## LiS$_6$TaY$_2$ in P2$_1$/c, #14, spin-restricted
r²SCAN+rVV10 results
ΔH$_f$: -1.83 eV/atom

## CuCo2O4 in I41/amd
r²SCAN+U results
ΔH$_f$: -1.10 eV/atom

## BeNa$_2$S$_2$ in Ibam, #72
r²SCAN+rVV10 results
ΔH$_f$: -1.29 eV/atom

## Sb$_4$Si in P-3m1, #164
r²SCAN+rVV10 results
ΔH$_f$: 0.06 eV/atom

## CuV2S4 in F-43m
r2SCAN results
ΔH$_f$: -1.00 eV/atom

## Mg2SiB48C2 in C222
r2SCAN results
ΔH$_f$: -0.10 eV/atom

## InMo2N3 in P63/mmc
r2SCAN results
ΔH$_f$: -0.39 eV/atom

## anosovite-type tantalum(V) nitride
HSE06 results
ΔH$_f$: -1.15 eV/atom
experimental value: formation enthalpy = -849.8 kJ/mol, or -1.101 eV/atom (powder, high-temperature oxide melt drop solution calorimetry)

## AgBi$_9$Li$_{26}$ in P31m, #157
r²SCAN+rVV10 results
ΔH$_f$: -0.59 eV/atom

## Mg3Mo in P-1
r2SCAN results
ΔH$_f$: 0.07 eV/atom

## N$_3$VW in Pca2$_1$, #29
r2SCAN results
ΔH$_f$: -0.73 eV/atom

## CaScTh$_2$ in P4/mmm, #123
r2SCAN results
ΔH$_f$: 0.14 eV/atom

## Fe$_2$Mg$_5$O$_8$ in P-3m1, #164
HSE06 results
ΔH$_f$: -2.40 eV/atom

## Ba3CuRu2O9 in Cmcm
r2SCAN results
ΔH$_f$: -2.00 eV/atom

## N$_5$TiZr$_3$ in Cm, #8
r2SCAN results
ΔH$_f$: -1.78 eV/atom

## HfP$_2$Se$_7$ in C2/c, #15
r²SCAN+rVV10 results
ΔH$_f$: -0.49 eV/atom